First-principles data

crystal, space group, case, measured, method, average volume per atom [Å^3/atom]
face-centered cubic Au, -, -, volume 16.96 Å³/atom (diffraction), PBE, 18.2
Ta2O5, Cmmm, -1.5% biaxial strain in the (010) plane, unstrained Ta2O5 (Pmmm): volume 12.73 Å³/atom (diffraction), LDA, 13.3
SbInSeTe2, R3m, -, -, PBE+D3(BJ), 29.0
GaAlBi₂, "P4̄m2, #115", -, -, optB88-vdW, 33.7
ScHO₂, "Cmc2₁, #36", -, -, rev-vdW-DF2, 10.6
W₂MoN₃, "Imm2, #44", "Imm2-ordered, unlike-pair fraction 50%", -, r²SCAN, 10.2
YScN2, P4/mmm, -, -, PBEsol, 12.8
Al₂GaAs₃, "I4̄m2, #119", -, -, PBE+D3, 23.3
δ-AuSn, -, -, volume 22.35 Å³/atom (diffraction), MACE-MPA-0 (machine-learned potential), 23.8
BaSrAl₈, "C2/m, #12", -, -, PBE, 23.1
GeSiO₄, "P6̄m2, #187", -, -, PBEsol, 19.3
Y₂CuO₄, "I4/mmm, #139", -, -, PBEsol, 12.1
Hf₂TiS₃Se₃, "Cm, #8", biaxially strained by -0.75% in the (001) plane, -, rev-vdW-DF2, 22.2
LiScS₂, "P3m1, #156", biaxially strained by +2% in the (0001) plane, -, PBE+D3(BJ), 20.7
HgZnSSe, R3m, -, -, vdW-DF-cx, 24.6
Ge₃Si₇, "Cm, #8", -, -, PET-MAD-S 1.6 (machine-learned potential), 20.9